rhombohedral HgMg$_2$S$_2$Se (R3m) by GGA-PBEsol (remark: doubtful) -> static permittivity 11
Br1 Cl5 Cs2 Po1 (I4mm) by r2SCAN meta-GGA -> static permittivity 7
hexagonal RbH (P6$_3$/mmc) by r2SCAN meta-GGA -> static permittivity 7
tetragonal SrSnN$_2$ (I$\bar{4}$2d) by r2SCAN meta-GGA -> static permittivity 15
orthorhombic Al$_2$PSbO$_8$ (Cmmm) by DFT-LDA -> static permittivity 12
irarsite (IrAsS) (P213) by r2SCAN meta-GGA -> static permittivity 17
wurtzite-derived Zn$_3$MoN$_4$, -2% biaxial strain in the (001) plane by r2SCAN meta-GGA -> static permittivity 13
monoclinic BaSrH$_3$I (C2/m) by GGA-PBEsol -> static permittivity 12
Ga2Sc2AlN5 (R3m) by GGA-PBEsol -> static permittivity 49
Mg2Cd3S5 (Imm2), +1% biaxial strain in the (100) plane by GGA-PBEsol -> static permittivity 8
Ba6Se3TeS2 (C2/m), -3% biaxial strain in the (001) plane, other dimensions held by GGA-PBEsol -> static permittivity 14
triclinic MgGaAlSeSTe$_2$ (P1), +1% biaxial strain in the (010) plane by GGA-PBEsol -> static permittivity 10
InGaY2N4 (R3m) by GGA-PBEsol (remark: doubtful) -> static permittivity 14
cubic BaSiF$_6$ (Fm$\bar{3}$m) by GGA-PBEsol -> static permittivity 5
KLuO2 (P63/mmc) by GGA-PBEsol -> static permittivity 14
monoclinic ordered Hf$_{0.5}$Zr$_{0.5}$SnO$_4$ (C2) by GGA-PBEsol -> static permittivity 23
spinel ZnGa2O4 (Fd-3m), -1.5% uniaxial strain along [111], other dimensions held by GGA-PBEsol -> static permittivity 11 [observed: unstrained ZnGa2O4 (Fd-3m): static permittivity = 10.5 (microwave Hakki-Coleman resonator)]
Mg2Zn3SSe4 (R3m) by r2SCAN meta-GGA -> static permittivity 8
Zn5S3SeTe (Imm2) by GGA-PBEsol (remark: doubtful) -> static permittivity 10
monoclinic SrPb$_5$Te$_6$ (C2/m), at 3 GPa by r2SCAN meta-GGA -> static permittivity 76
trigonal RbMgInCl$_6$ (P312) by GGA-PBEsol -> static permittivity 6
rhombohedral Ga$_3$BP$_4$ (R3m), +1% uniaxial strain along [0001] by GGA-PBEsol (remark: doubtful) -> static permittivity 12
orthorhombic LuIn$_2$Ga$_2$N$_5$ (Imm2) by GGA-PBEsol (remark: doubtful) -> static permittivity 13
tetragonal KLiMgSe$_2$ (I$\bar{4}$m2) by GGA-PBEsol -> static permittivity 11
wurtzite BeO, +2.25% shear strain between [1-100] and [11-20] by r2SCAN meta-GGA -> static permittivity 7 [observed: unstrained BeO (P63mc): static permittivity = 6.9 (ceramic, 97% BeO)]
trigonal CsAgPbF$_6$ (P312) by r2SCAN meta-GGA -> static permittivity 6
cubic KTaF$_6$ (Fm$\bar{3}$m), on the lattice of RbTaF6 by r2SCAN meta-GGA -> static permittivity 4
trigonal RbMgInBr$_6$ (P312) by r2SCAN meta-GGA -> static permittivity 6
orthorhombic ordered Cs$_{0.6}$Li$_{0.4}$Cl (Imm2) by r2SCAN meta-GGA -> static permittivity 7
two-layer pseudowollastonite (CaSiO3) (C2/c), +2.4% uniaxial strain along [001], other dimensions held by GGA-PBEsol -> static permittivity 11 [observed: unstrained CaSiO3 (α, C2/c): static permittivity = 6.82 (ceramic, at microwave frequency)]
cubic LiHfIrGe (F$\bar{4}$3m), +3% shear strain between [001] and [110] by r2SCAN meta-GGA -> static permittivity 26
Pb3SnO6 (R-3), +1% uniaxial strain along [11-20] by r2SCAN meta-GGA -> static permittivity 59